Computed values

According to HSE06, ordered MgS0.5Se0.5 (space group No. 115) (under biaxial strain of -1% in the (001) plane) has a theoretical band gap of 3.8 eV.
At the PBE0 level, ordered Ge0.25Si0.75O2 (space group No. 12) shows a theoretical band gap of 6.3 eV.
According to HSE06@PBE, Ge5Si7 (space group No. 8) has a theoretical band gap of 1.1 eV.
At the PBEsol level, SnSiO4 (space group Cmmm) (+0.5% biaxial strain in the (010) plane) shows a theoretical band gap of 1.9 eV.
According to MS2, ScInN2 (space group P3m1) has a theoretical band gap of 1.4 eV.
At the LDA level, OII-HfO2 (under biaxial strain of -2.25% in the (100) plane) shows a theoretical band gap of 3.0 eV. Experimentally, unstrained HfO2 (phase not stated) has a band gap of 5.55 eV.
According to HSE06@PBE, ordered Ba0.75Sr0.25Te (space group No. 221) (uniaxially strained by +1% along [110]) has a theoretical band gap of 2.2 eV.
According to PBEsol, TiSiC2 (space group No. 156) (under biaxial strain of +1.6% in the (0001) plane) has a theoretical band gap of 0.8 eV.
At the rev-vdW-DF2 level, TaNiGe2 (space group No. 139) shows a theoretical band gap of 0.0 eV.
At the GW (G₀W₀@PBE) level, Mg2AsI (space group No. 160) shows a theoretical band gap of 1.7 eV.
According to vdW-DF, TaPtSe4 (space group P2/m) (at 2 GPa) has a theoretical band gap of 0.0 eV.
According to PBE0@PBE, Mg3P2 (space group P-3m1) (+1% biaxial strain in the (0001) plane) has a theoretical band gap of 2.5 eV. As measured, unstrained Mg3P2 (Ia-3) has a band gap of 1.6 eV (approximate value).
According to HSE06@PBE, InGa3SeS3 (space group P3m1) (+1.6% biaxial strain in the (0001) plane) has a theoretical band gap of 1.5 eV.
According to BLYP, cubic CaTiO3 (space group No. 221) (external pressure of 8 GPa) has a theoretical band gap of 1.9 eV. Measurements on CaTiO3 (Pnma) at ambient pressure find a band gap of 3.24 eV (powder, diffuse reflectance).
At the PBE level, K2TiF6 (space group No. 164) (strained +1.5% in shear between [11-20] and [1-100]) shows a theoretical band gap of 4.8 eV.
At the HSE03 level, α-quartz SiO2 (space group P3121) (+2% biaxial strain in the (11-20) plane) shows a theoretical band gap of 7.1 eV. When unstrained SiO2 (quartz, P3121) is measured, the band gap is 9.0 eV (approximate).